Calculated properties

At the GGA-PBEsol level, double perovskite YBa₂SbO₆ in #225 shows a volume of 15 Å³/atom. At the GGA-PBEsol level, ScZr2Si in I-4m2 shows a (ρλ)_avg over directions of 14.10 10⁻¹⁶ Ω m², an ab-plane ρ × λ of 12.27 10⁻¹⁶ Ω m², a ρ_0 × λ (∥ c) of 20.12 10⁻¹⁶ Ω m² and a Poisson's ratio (Hill) of 0.330. According to HSE03, SnZrSiGeO7 in P1 has a conduction-band effective mass of 1.41 m₀. According to SCAN+rVV10, Rb2CuAgZn2Se4 in C2/m (-2.4% uniaxial strain along [100], other dimensions held) has a theoretical direct band gap of 2.090 eV. At the OFR2 level, BeZnSe2 in Pna21 (remark: doubtful: it includes the strain energy of another functional's geometry) shows an E_form of -0.8 eV per atom. According to GGA-PBEsol, Rb₃ClBr₂ in #164 has a theoretical direct band gap of 4.317 eV. At the HISS+SOC level, SrSF₆ in #5 shows a theoretical band gap of 7.2 eV. Experimentally, unstrained TiSrO3 (cubic perovskite, Pm-3m) has a highest zone-centre phonon of 544 cm⁻¹ (single crystal, 300 K, infrared ellipsometry). At the GGA-PBEsol level, cubic TiSrO₃ in #221 (sheared by +3.38% between the [110] and [001] axes) (remark: without LO-TO splitting) shows a highest optical phonon frequency at Γ of 548 cm-1. According to HSE06+D3(BJ), ZrHf₂S₄Te₂ in #156 (under 4 GPa pressure) has a volume of 22 Å³/atom. At the HSE level, OsAsSe in P21/c shows a theoretical direct band gap of 2.023 eV. At the r²SCAN level, SrYCuSe3 in Cmcm shows a direction-averaged hole mass m_h (harmonic mean) of 0.528 m₀. At the r²SCAN level, YBS₃ in #12 (under biaxial strain of +1.5% in the (001) plane) shows a lowest Γ-point phonon frequency excluding acoustic modes (imaginary reported as negative) of 103.0 cm-1. According to GGA-PBEsol, InAuTi in #216 (under biaxial strain of +2% in the (001) plane) has a theoretical band gap of 0.3 eV. At the GGA-PBEsol level, RbNaTiO3 in Cmcm shows a highest zone-center phonon frequency of the computed cell of 801.6 cm-1. According to r²SCAN+D3(BJ), Sn₂PtPdS₈ in #2 (under biaxial strain of +1.2% in the (100) plane) has a volume of 21 Å³/atom. According to r²SCAN, Fr₂AsOCl₄F in #107 (uniaxial strain ∥ [001]: -0.8%) has a volume of 30 Å³/atom. According to rMS-RPBEl, Co₅IrTa₂ in #38 has an E_form of -0.3 eV per atom. At the HSE level, TlLi₂PO₄ in #121 ([100] axis strained by -1.5%, remaining dimensions unchanged) shows a lowest Γ-point phonon frequency excluding acoustic modes (imaginary reported as negative) of 44.97 cm-1. At the DD-RSH-CAM level, NiLiCsF₆ in #149 (fixed CsLiPdF₆ cell) shows a theoretical band gap of 8.7 eV. According to DD-r²SCANH, ScKS₂ in #166 has a theoretical band gap of 3.3 eV. According to GGA-PBEsol, ZnV₃ in #123 (fixed V₃Al cell) has a room-temperature resistivity of 39 uOhm cm. At the HSE level, IrCo₃ in #187 shows a volume of 13 Å³/atom. According to HSE, Ca6ZrSe8 in Fm-3m (-0.75% biaxial strain in the (001) plane) has a lowest Γ-point phonon frequency excluding acoustic modes (imaginary reported as negative) of 75.50 cm-1. At the DSH level, SnAlAgS₄ in #82 (fixed AgAlSnSe₄ cell) shows a theoretical band gap of 3.1 eV. At the GGA-PBEsol level, Au4Li in I4/mmm shows a density of states within about 0.2 eV of the Fermi energy of 0.285 states/eV per atom, a direction-averaged Drude plasma frequency of 7.887 eV, an unscreened plasma energy in the basal plane of 8.617 eV, a Drude plasma energy ħω_p along the c axis of 6.173 eV, a (ρλ)_avg over directions of 9.883 10⁻¹⁶ Ω m² and an ab-plane ρ × λ of 8.499 10⁻¹⁶ Ω m². According to CHGNet 0.3.0 (machine-learned potential), ordered Cd₀.₇₅Hg₀.₂₅SbAs in #160 (remark: doubtful: it relaxed to a cell whose proportions differ from the given one's by over 8%; without LO-TO splitting) has a highest optical phonon frequency at Γ of 135 cm-1. At the r²SCAN level, Al₃As₂Sb in #44 (remark: doubtful) shows a direction-averaged hole mass m_h (harmonic mean) of 0.255 m₀. According to MS2, TaHfK₂O₆ in #225 has an E_form of -2.7 eV per atom. When ZrO2 (monoclinic, P21/c) is measured, the highest zone-centre phonon is 757 cm⁻¹ (highest Raman-active mode, Raman spectroscopy). According to r²SCAN+D3(BJ), anatase-type ZrO2 in I41/amd (remark: without LO-TO splitting) has a highest optical phonon frequency at Γ of 625 cm-1. According to r²SCAN+SOC, Al3B3As4Sb2 in P3m1 (+1.5% biaxial strain in the (0001) plane) has a volume of 20 Å³/atom. According to HISS, BiZr₂NaTe₂ in #166 has a volume of 28 Å³/atom. At the r²SCAN level, AlZnNi₃Ca in #10 shows a density of states within about 0.2 eV of the Fermi energy of 0.537 states/eV per atom, a direction-averaged Drude plasma frequency of 4.554 eV and a (ρλ)_avg over directions of 11.90 10⁻¹⁶ Ω m².